First-principles data

ruthenium aluminide, film with its surfaces parallel to the (110) planes, around 11 angstroms thick, outermost aluminum swapped out for silicon by PBEsol => density of electronic states g(E) within roughly 0.2 eV on either side of the Fermi level 0.762 states/eV per atom
monoclinic ordered GeS₀.₅Te₀.₅(010) surface [Cm, No. 8], t_film = 10.1 Å by PBE => E_surf 0.3 J/m^2
double perovskite barium magnesium tungstate [Fm3̄m, No. 225] by PBE => unit cell dimension a 8.193 Å; vs observed: a = 8.098 Å
W2SSe3 [P3m1], neutral W vacancy (next to 6 Se), 24-atom cell by PBEsol (remark: doubtful: the moment doesn't fit the electron count, so bands are partly filled on this k-mesh) => total spin moment per cell 0.750 μB, largest atomic spin magnetic moment 0.086 μB
orthorhombic Ir₂Co [Immm, No. 71] by PET-OMat-S (machine-learned potential) => volume 13 Å³/atom
GaNbO4 [I-4m2], (100) surface, 7.6 Å film by PBE => ionization energy 7.2 eV
chalcopyrite AgGaS2 [I-42d], (110) surface, 4.1 Å film by MACE-MPA-0 (machine-learned potential) => E_surf 0.3 J/m^2
trigonal GeSSe [P3m1, No. 156], nanosheet, 1L by PBE+D3(BJ) => enthalpy of formation -0.2 eV atom⁻¹
rhombohedral ordered PbHf₀.₅Ti₀.₅O₃ [R3m, No. 160], silver substitutional on lead (site 2 of 2), x_Ag = 25% by PBEsol => total spin moment per cell 0.997 μB, largest atomic spin magnetic moment 0.323 μB
rhombohedral perovskite lanthanum gallate, fluorine substitutional on oxygen, x_F = 16.7% by PBE => unit cell dimension a 5.765 Å, lattice parameter c 14.09 Å, mean distance between the dopant and its 2 nearest neighbours 2.374 Å, volumetric strain based on volume per atom 11.37 %
molybdenum(VI) oxide, nanosheet by HSE06@PBE => electron affinity χ 6.4 eV
tetragonal AlBAs₂ [P4̄m2, No. 115], silicon substitutional on boron, x_Si = 6.25% by r²SCAN+rVV10 => computed largest gap near EF 0.895 eV, computed ε(lowest unoccupied) − ε(highest occupied) 0.000 eV